Computed values

Formula	Symmetry	Case	experiment	Functional	Remark	Result
ordered Sn<sub>0.5</sub>Ge<sub>0.5</sub>Se<sub>2</sub>	P-42c	V<sub>Se</sub><sup>0</sup>, 24-atom supercell	-	DFT-HSE06	-	theoretical widest band gap in the vicinity of the Fermi level 1.370 eV; theoretical E<sub>LUMO</sub> − E<sub>HOMO</sub> 1.370 eV
hexagonal GeSb<sub>4</sub>Te<sub>7</sub>	P-3m1	-	GeSb4Te7 (amorphous): optical gap 0.5 eV (film, optical transmission)	r²SCAN+rVV10	-	theoretical widest band gap in the vicinity of the Fermi level 0.333 eV; theoretical E<sub>LUMO</sub> − E<sub>HOMO</sub> 0.333 eV
mcbirneyite (V<sub>2</sub>Cu<sub>3</sub>O<sub>8</sub>)	-	Si<sub>V</sub>, 1 in every 4 substituted	undoped V2Cu3O8 (P-1): band gap 2.18 eV (powder, diffuse reflectance)	M06-SX	doubtful	theoretical widest band gap in the vicinity of the Fermi level 1.730 eV
ZnCd<sub>5</sub>Se<sub>4</sub>Te<sub>2</sub>	Cm	V<sub>Cd</sub><sup>0</sup> (site 4 of 5), 36-atom supercell	-	r²SCAN+D3(BJ)-ATM	-	theoretical widest band gap in the vicinity of the Fermi level 1.253 eV; theoretical E<sub>LUMO</sub> − E<sub>HOMO</sub> 0.000 eV
MoSSe	Pnnm	As<sub>Se</sub>, 1 in every 8 substituted	MoSSe (P3m1): optical gap 1.68 eV (film, 1 layer, photoluminescence)	HSE06+D3(BJ)	doubtful: a missing or small moment may come from starting with too little spin, or none	theoretical widest band gap in the vicinity of the Fermi level 0.800 eV
NiZn<sub>4</sub>P<sub>7</sub>	P1	long dopant–dopant distance	-	DFT-HSE06	-	theoretical widest band gap in the vicinity of the Fermi level 0.605 eV; theoretical E<sub>LUMO</sub> − E<sub>HOMO</sub> 0.605 eV
Hg<sub>2</sub>Cd<sub>2</sub>PbSe<sub>5</sub>	P1	Hg<sub>Se</sub><sup>0</sup> (next to 3 Cd and 1 Hg), 30-atom supercell	-	evGW0@r²SCAN	doubtful: the k-mesh, or the interpolation on it, may be too coarse	theoretical widest band gap in the vicinity of the Fermi level 1.629 eV; theoretical E<sub>LUMO</sub> − E<sub>HOMO</sub> 1.629 eV
La<sub>2</sub>C<sub>2</sub>N<sub>4</sub>O	C2/c	Sr<sub>La</sub>, 1 in every 8 substituted	-	DFT-HSE06	-	theoretical widest band gap in the vicinity of the Fermi level 4.598 eV; theoretical E<sub>LUMO</sub> − E<sub>HOMO</sub> 0.000 eV